{"compound": "Bi2GeO5", "space_group": "Cmc21", "system": "-3.6% uniaxial strain along [010]", "method": "PBE0-1/3", "theoretical min. direct gap [eV]": 5.360, "observed": "Bi2GeO5 (orthorhombic, Cmc21): optical gap 3.35 eV (powder, nanostructure, from absorption edge near 370 nm, nanosheet microflowers, UV-vis diffuse reflectance)"}
{"compound": "ZnO", "space_group": "P3m1", "system": "biaxial ε_∥ = +2.4%, (0001) plane", "method": "M08-HX", "theoretical min. direct gap [eV]": 5.808, "median photon energy hν for optical transitions [eV]": 14.45, "observed": "unstrained ZnO (adamantine, P63mc): band gap 3.3 eV (300 K)"}
{"compound": "Mg2SiO4", "space_group": "P-3m1", "method": "HSE", "theoretical min. direct gap [eV]": 6.673, "direction-averaged hole mass m_h (harmonic mean) [m₀]": 3.425, "observed": "Mg2SiO4 (forsterite, Pnma): band gap 8.4 eV (single crystal)"}
{"compound": "MgZn2O3", "space_group": "P-3m1", "system": "biaxial ε_∥ = -0.8%, (0001) plane", "method": "r²SCAN", "theoretical min. direct gap [eV]": 2.249, "observed": "MgZn2O3 (alloy, P63mc): band gap 3.99 eV (film, optical transmission)"}
{"compound": "monoclinic BaBiO3", "space_group": "C2/m", "system": "under +5.4% shear between [010] and [100]", "method": "r²SCAN+rVV10", "theoretical min. direct gap [eV]": 1.189}
{"compound": "ordered Mg0.5Zn0.5MoN2", "space_group": "P-3m1", "system": "under uniaxial strain of -2.4% in the [0001] direction", "method": "HSE", "theoretical min. direct gap [eV]": 2.477}
{"compound": "BaSnF6", "space_group": "Fm-3m", "system": "biaxial ε_∥ = +1.6%, (111) plane", "method": "HSE", "theoretical min. direct gap [eV]": 8.102, "elastic strain energy [meV atom⁻¹]": 0.839, "average in-plane stress (σ_xx + σ_yy)/2 (tensile > 0) [GPa]": 0.384}
{"compound": "LiCoC4O4", "space_group": "I-4m2", "method": "HSE", "theoretical min. direct gap [eV]": 4.790}
{"compound": "C2Br6Zn", "space_group": "P21/c", "system": "at 2 GPa", "method": "HSE06+D3", "theoretical min. direct gap [eV]": 3.651}
{"compound": "LiAgAlInS4", "space_group": "I-4", "method": "GW (G0W0@HSE06)", "theoretical min. direct gap [eV]": 3.655}
{"compound": "CdAuF5", "space_group": "P-1", "system": "biaxial ε_∥ = -2.25%, (001) plane", "method": "GW (G0W0@HSE06)", "theoretical min. direct gap [eV]": 7.132}
{"compound": "SiSn", "space_group": "P-3m1", "system": "+2% uniaxial strain along [11-20]", "method": "GW (G0W0@r²SCAN)", "remark": "doubtful", "theoretical min. direct gap [eV]": 0.551}
{"compound": "Na2LiPSe4", "space_group": "I-4", "method": "mBJ", "theoretical min. direct gap [eV]": 2.321}
{"compound": "Pb7S5SeTe", "space_group": "R3m", "method": "r²SCAN", "theoretical min. direct gap [eV]": 0.703}
{"compound": "Cd4STe3", "space_group": "P3m1", "method": "r²SCAN", "theoretical min. direct gap [eV]": 0.702}
{"compound": "InPS", "space_group": "C2/m", "method": "GW (G0W0@r²SCAN)", "theoretical min. direct gap [eV]": 2.069}